Computed values

r2SCAN run on orthorhombic rhodium manganese silicide (Rh2MnSi) (space group Pnma) finished: magnetic moment per atom = 0.00 μ_B/atom
r2SCAN run on monoclinic Lu2ZnGeO6 (space group P21/c) finished: rigidity modulus = 83 GPa, Young's modulus of elasticity = 218 GPa
HSE06 run on monoclinic potassium palladium aluminum bromide (KPdAlBr6) (space group P21/m) finished: computed band gap = 2.17 eV
r2SCAN+rVV10 run on triclinic CsZr2O3N (space group P-1) finished: cell volume per atom = 18.6 A^3/atom
r2SCAN+rVV10 run on orthorhombic Li3SbS4 (space group Pban) finished: density ρ = 2.59 g cm⁻³, crystal binding energy relative to isolated atoms = 3.42 eV/atom
r2SCAN+U+rVV10 run on orthorhombic iron tin fluoride (FeSn2F7) (space group Cmcm) finished: cell volume per atom = 16.9 A^3/atom
r2SCAN run on rhombohedral sodium nickel telluride (NaNi2Te3) (space group R-3m) finished: density ρ = 4.73 g cm⁻³, signed distance to the hull of all other phases (positive above) = 129 meV per atom, crystal binding energy relative to isolated atoms = 3.18 eV/atom
r2SCAN run on tetragonal ScAu8 intermetallic (space group I4/mmm) finished: cell volume per atom = 17.8 A^3/atom
r2SCAN run on orthorhombic thallium thorium fluoride (Tl2ThF6) (space group Pccm) finished: ΔH_f = -3.24 eV/atom
r2SCAN+rVV10 run on orthorhombic cesium rubidium thallium selenide (CsRb2TlSe2) (space group Pmn21) finished: cell volume per atom = 36.5 A^3/atom
r2SCAN run on tetragonal ThMn2Cu2 intermetallic (space group I4/mmm) finished: maximum local magnetic moment = 3.92 Bohr magnetons, saturation magnetic polarisation J_s = 0.00 T, absolute value of the spin polarization at E_F = 0.0 %, energy gain of the FM state over the most stable alternative spin configuration = -55.4 meV per magnetic atom
r2SCAN run on monoclinic Li3BN2 (space group C2/m) finished: ΔH_f = -0.94 eV/atom [experiment: Li3BN2 (P42/mnm): formation enthalpy = -534.5 kJ/mol, or -0.9233 eV/atom (high-temperature oxide melt drop solution calorimetry)]
PBE run on Gd4O5Se (space group P-3m1) finished: cell volume per atom = 16.3 A^3/atom
r2SCAN run on hexagonal barium titanium rhenium oxide (Ba2TiReO6) (space group P63/mmc) finished: magnetic moment per atom = 0.00 μ_B/atom
PBE run on tetragonal Ni2PdPt intermetallic (space group I4/mmm) finished: cell volume per atom = 13.3 A^3/atom
r2SCAN run on perovskite LuCrO3 finished: ΔH_f = -3.18 eV/atom
PBE run on rhombohedral rubidium thallium oxide (RbTlO2) (space group R-3m) finished: magnetic moment per atom = 0.00 μ_B/atom
the Hubbard-I limit (on PBEsol, with multiplets scaled to measurement) run on Eu2TiO5 (space group P21/m) finished: valence-band-to-4f charge-transfer energy = 3.36 eV, Ln valence from DFT+Hubbard-I = 3
r2SCAN+U run on orthorhombic rubidium manganese fluoride (Rb7Mn2F11) (space group Cmmm) finished: density ρ = 3.83 g cm⁻³, signed distance to the hull of all other phases (positive above) = 54 meV per atom
HSE06 run on rhombohedral cesium rubidium hydride (CsRbH2) (space group R-3m) finished: computed smallest direct band-gap energy E_g,dir = 3.46 eV
r2SCAN run on Pb2W5O15 (space group P4/mbm) (remark: the magnetic order is undecided) finished: magnetic moment per atom = 0.02 μ_B/atom
r2SCAN+rVV10 run on tetragonal CsSrBrCl2 (space group P4/mbm) finished: magnetic moment per atom = 0.00 μ_B/atom
HSE06 run on orthorhombic thallium copper hafnium selenide (TlCuHfSe3) (space group Cmcm) finished: computed smallest direct band-gap energy E_g,dir = 1.34 eV, density ρ = 7.83 g cm⁻³, signed distance to the hull of all other phases (positive above) = -11 meV per atom
HSE06 run on AgSiAs (space group R3m) finished: computed band gap = 1.18 eV
r2SCAN+U run on tetragonal bismuth nickel cobalt oxide (Bi4NiCoO8) (space group P-4) finished: cell volume per atom = 15.8 A^3/atom
r2SCANh run on CuAl2NbN4 (space group I-4) finished: computed band gap = 2.79 eV
r2SCAN+rVV10 run on monoclinic cesium technetium chloride (CsTcCl6) (space group C2/c) finished: density ρ = 3.46 g cm⁻³, crystal binding energy relative to isolated atoms = 3.24 eV/atom, total density of states (TDOS) at E_F = 0.594 per eV per atom
r2SCAN+U run on rhombohedral thallium cobalt chloride (TlCoCl3) (space group R-3c) finished: ΔH_f = -1.10 eV/atom
r2SCAN run on tetragonal cesium gold oxide (CsAuO) (space group I4/mmm) finished: magnetic moment per atom = 0.00 μ_B/atom
PBE run on cubic EuMgPd2 intermetallic (space group Fm-3m) finished: rigidity modulus = 7 GPa, Young's modulus of elasticity = 21 GPa
r2SCAN run on tetragonal Ag2GaBS4 (space group I-4) finished: cell volume per atom = 18.8 A^3/atom
r2SCAN+rVV10 run on orthorhombic Cs2HgSnPo4 (space group C222) finished: ΔH_f = -0.53 eV/atom